Computed values

Q: What does GGA-PBEsol give for Hg3ZnSeS2Te [Cm, No. 8]?
A: The E_f is -0.3 eV per atom.

Q: What does HSE06 hybrid DFT give for ZnAgRhH6 [F-43m, No. 216]?
A: The computed energy gap is 2.5 eV.

Q: What does r2SCAN meta-GGA give for InPS2Se2 [C2]?
A: The V/N is 27 Å³ per atom.

Q: What does r²SCAN+rVV10 give for Pt5SiP [P4/mmm, No. 123]?
A: The E_f is -0.3 eV per atom.

Task: estimate the SevenNet-0 (machine-learned potential) result for ZnGa3 [I4/mmm].
Answer: E_f 0.0 eV per atom

Task: estimate the DFT-LDA result for RuPdGaAl [F-43m, No. 216].
Answer: DOS within ~0.2 eV of EF 0.371 states/eV per atom and mean carrier speed at the Fermi energy 4.952 10⁵ m/s

Q: What does PET-OMat-S (machine-learned potential) give for Ca2Rh3Cd [R-3m, No. 166] (in the Ca2Rh3Zn lattice) (remark: without LO-TO splitting)?
A: The highest-frequency Γ mode without LO–TO splitting is 303 cm-1.

Task: estimate the HSE06 hybrid DFT result for ScHf3N4 [Cmmm].
Answer: computed energy gap 0.0 eV

Q: What does rVV10 give for ScAl4N5 [I-4m2, No. 119] (uniaxial strain ε = -2.25% along [100])?
A: The computed Eg^dir is 2.573 eV.
Measurements on Al0.8Sc0.2N (alloy, P63mc) find a band gap of 5.0 eV (film, absorption edge from spectroscopic ellipsometry).

Q: What does optPBE-vdW give for MoZn7 [Fm-3m, No. 225]?
A: The V/N is 15 Å³ per atom.

Task: estimate the PET-OMat-S (machine-learned potential) result for InAl3P4 [Amm2, No. 38].
Answer: V/N 22 Å³ per atom

Task: estimate the PET-OMAD-S (machine-learned potential) result for Au2CuPS4 [I-4, No. 82].
Answer: E_f -0.1 eV per atom